{"compound": "Si3C", "space_group": "Pmn21", "system": "(1 0 0) surface, 8.4 Å film", "method": "GGA-PBEsol", "average DOS within approximately ±0.2 eV of the Fermi level [states/eV per atom]": 0.174}
{"compound": "NbVO5", "space_group": "Cm", "system": "(0 1 0) surface, 3.7 Å film", "method": "HSE06", "calculated direct band gap [eV]": 3.882}
{"compound": "CdZnSSe", "space_group": "R3m", "system": "neutral Cd monovacancy (V_{Cd}), 28-atom cell", "method": "GGA-PBEsol", "average outward breathing displacement of the defect's nearest neighbours [Å]": -0.195, "maximum host-atom displacement [Å]": 0.224}
{"compound": "Co3NiCu", "space_group": "Imm2", "system": "(0 1 0) surface, 5.3 Å film", "method": "GGA-PBE", "mean nearest-neighbour distance [Å]": 2.432, "height difference between the highest and lowest nuclei in the film [Å]": 3.550, "shortest interatomic distance [Å]": 2.379}
{"compound": "ThCoGa4", "space_group": "Cmcm", "system": "(1 1 0) surface, 11.9 Å film", "method": "r²SCAN", "surface energy γ [J/m^2]": 1.39}
{"compound": "ScInN2", "space_group": "Pmmn", "system": "neutral In vacancy, 32-atom cell, from the pure elements", "method": "GGA-PBE", "remark": "doubtful", "ΔEf [eV]": 4.31}
{"compound": "LiAlAs2O7", "space_group": "C2", "system": "neutral O monovacancy (V_{O}) (next to 1 Al, 1 As and 1 Li), 33-atom cell, from the pure elements", "method": "LDA", "remark": "doubtful: it includes the strain energy of another functional's geometry", "ΔEf [eV]": 2.58}
{"compound": "MgCd5Se5Te", "space_group": "Cm", "method": "r²SCAN+D3(BJ)", "calculated largest Eg near the Fermi energy [eV]": 1.146, "calculated energy separation between the highest filled and lowest empty states [eV]": 1.146}
{"compound": "graphite (carbon)", "space_group": "P63/mmc", "system": "2D sheet, 1 layer", "method": "SCC-DFTB+LJ (tight binding)", "calculated bandgap energy [eV]": 0.00, "experiment": "C (P63/mmc): band gap 0.0 eV (film, 1 layer, electrical transport in field-effect transistors)"}
{"compound": "BaSrTiSnO6", "space_group": "Pmmm", "method": "GGA-PBE", "electron effective mass m* [m_0]": 0.39}
{"compound": "CdMg3O4", "space_group": "Pm", "system": "neutral Cd monovacancy (V_{Cd}), 32-atom cell, from the pure elements", "method": "MACE-MPA-0 (machine-learned potential)", "ΔEf [eV]": 3.54}
{"compound": "YScIn2N4", "space_group": "Cm", "system": "(0 1 0) surface, 5.0 Å film", "method": "r²SCAN", "remark": "doubtful: it includes the strain energy of another functional's geometry", "surface energy γ [J/m^2]": 2.33}
{"compound": "Ba2HfZrO6", "space_group": "P4/mmm", "method": "PET-MAD-S 1.6 (machine-learned potential)", "bulk modulus B [GPa]": 157}
{"compound": "Ge3Si", "space_group": "R3m", "system": "Bi substitutional on Ge (Bi_{Ge}) (next to 4 Ge), 1 in 21", "method": "r²SCAN", "remark": "doubtful", "substitutional energy [eV]": 1.56}
{"compound": "Cs2ClI", "space_group": "R-3m", "system": "neutral Cs vacancy, 28-atom cell, from the pure elements", "method": "MACE-MPA-0 (machine-learned potential)", "ΔEf [eV]": 2.20}
{"compound": "BiSb5Te9", "space_group": "Cm", "system": "2D sheet, 2 layers", "method": "r²SCAN+D4", "ionisation energy [eV]": 4.93}
{"compound": "PtPd2NiSi4", "space_group": "Pm", "system": "neutral Si monovacancy (V_{Si}) (site 3 of 4), 32-atom cell, from the pure elements", "method": "RPBE", "remark": "doubtful: it includes the strain energy of another functional's geometry", "ΔEf [eV]": 0.94}
{"compound": "1T-titanium ditelluride", "method": "LDA", "average DOS within approximately ±0.2 eV of the Fermi level [states/eV per atom]": 0.486, "average Fermi velocity [10⁵ m/s]": 4.528}
{"compound": "NiCu3", "space_group": "R-3m", "method": "GGA-PBEsol", "atomic volume [Å3/atom]": 11.0}
{"compound": "polar orthorhombic zirconium oxide", "system": "(1 0 0) surface, 10.5 Å film", "method": "vdW-DF-cx", "ionisation energy [eV]": 7.13}
{"compound": "magnesium sulphide", "space_group": "P63mc", "system": "(10-10) surface, 7.0 Å film", "method": "r²SCAN", "remark": "doubtful: it includes the strain energy of another functional's geometry", "surface energy γ [J/m^2]": 0.69}
{"compound": "WMoS4", "system": "2D sheet", "method": "HSE06", "calculated bandgap energy [eV]": 2.28}
{"compound": "kawazulite (Bi2Te2Se)", "system": "2D sheet, 3 layers", "method": "r²SCAN", "electron effective mass m* [m_0]": 0.09}
{"compound": "alpha-gallium orthophosphate", "method": "r²SCAN", "atomic volume [Å3/atom]": 12.8, "experiment": "volume 12.74 Å³/atom (293 K, diffraction)"}